Calculated properties

formula  space group  system  theory  remark  result  expt.
orthorhombic Sr3Sn2O7  Cmc21  -  perturbation theory (r²SCAN)  -  high-frequency dielectric constant used as input to AMSET 3.8  -
tetragonal ScMg8  I4/mmm  -  DFT (r2SCAN)  -  E_form -0.01 eV/atom  -
trigonal Li2BaMnV2O8  P-3  -  r²SCAN+U  -  V/N 12.5 A^3/atom  volume 12.64 Å³/atom (293 K, diffraction)
rhombohedral CaMo6Se8  R-3  -  r²SCAN+rVV10  -  maximum plasma frequency over all directions 1.09 eV; range of the plasma energy ħω_p over all directions (highest minus lowest) 0.01 eV  -
elemental silicon  -  temperature: 600  Boltzmann equation in r²SCAN  -  isotropic average of the lattice thermal conductivity tensor at 600 K (Boltzmann transport, r2SCAN meta-GGA) 67.38 W/(m K); lattice thermal conductivity along the least conductive direction at 600 K (BTE, r2SCAN) 67.38 W/(m K); max-to-min anisotropy ratio of the phonon thermal conductivity at 600 K from r²SCAN BTE calculations 1.00; mean phonon Γ/ω at 600 K (r2SCAN BTE) 0.69 %  -
HfNb2C2  R-3m  -  DFT (r2SCAN)  -  D_calc 9.58 g/cm3; energy above the lowest-energy combination of other phases 8 meV per atom; E_coh 7.67 eV/atom; density of states at the Fermi level 0.22 per eV per atom  -
TmMn6Ge6  P6/mmm  -  DFT (r2SCAN)  -  D_calc 8.28 g/cm3; energy above the lowest-energy combination of other phases 11 meV per atom; density of states at the Fermi level 0.24 per eV per atom  -
Ge5Te6  C2/m  -  DFT (r2SCAN)  -  total magnetic moment per atom 0.00 μ_B/atom  -
monoclinic Ca2Si5N8  Cc  -  Boltzmann equation in r²SCAN  -  fraction of the phonon thermal conductivity carried by interband tunneling at room temperature (r2SCAN BTE) 11.07 %; max-to-min anisotropy ratio of the phonon thermal conductivity at room temperature from r²SCAN BTE calculations 1.69; lattice thermal conductivity along the least conductive direction at room temperature (BTE, r2SCAN) 4.45 W/(m K); mean fractional phonon linewidth ⟨Γ/ω⟩ at room temperature from r²SCAN 1.3 %; isotropic average of the lattice thermal conductivity tensor at room temperature (Boltzmann transport, r2SCAN meta-GGA) 6.25 W/(m K)  -
orthorhombic LiSrSb  Pnma  -  strained cells' levels (r²SCAN, without spin-orbit coupling)  -  valence-band deformation potential 1.8 eV  -
orthorhombic magnesium orthovanadate  Cmce  -  r²SCAN0  -  theoretical direct band gap 6.24 eV; D_calc 3.59 g/cm3; energy above the lowest-energy combination of other phases -27 meV per atom  optical gap 3.85 eV (fundamental absorption boundary, optical absorption), density 3.473 g/cm³ (orthorhombic, calculated from X-ray cell)
hexagonal Ca3N  P63/mcm  -  r²SCAN+rVV10  -  total magnetic moment per atom 0.00 μ_B/atom  -
Zn2SiS4  I-4  (103) surface  DFT (r2SCAN)  may be polar  surface formation energy 0.68 J m⁻²  -
Y4Al2O  I4/mmm  -  Boltzmann equation in r²SCAN  -  mean phonon Γ/ω at 600 K (r2SCAN BTE) 15.90 %  -
monoclinic BaCaBr4  P2/c  -  a thermal average over PBEsol's bands (fitted to HSE06's, with spin-orbit coupling)  -  hole transport effective mass m*_σ from HSE06 bands 2.564 mₑ  -
trigonal trimagnesium diarsenide  -  -  ensemble Monte Carlo (on r²SCAN's valleys corrected by HSE06)  with couplings borrowed from higher states  maximum electron drift velocity (T = 600 K) 0.693 10⁷ cm/s; field E at which electron v_d reaches 90% of v_max at 600 K 130 kV/cm; electron mobility parallel to the electric field at 600 K (Monte Carlo) 59 cm2/V·s; average electron energy at 100 kV/cm and 600 K 0.148 eV; electron ⟨v⟩ over the first 50 nm travelled at F = 100 kV/cm and T = 600 K 0.51 10⁷ cm/s; drift velocity of electrons at 600 K in an electric field of 100 kV/cm 0.52 10⁷ cm/s  -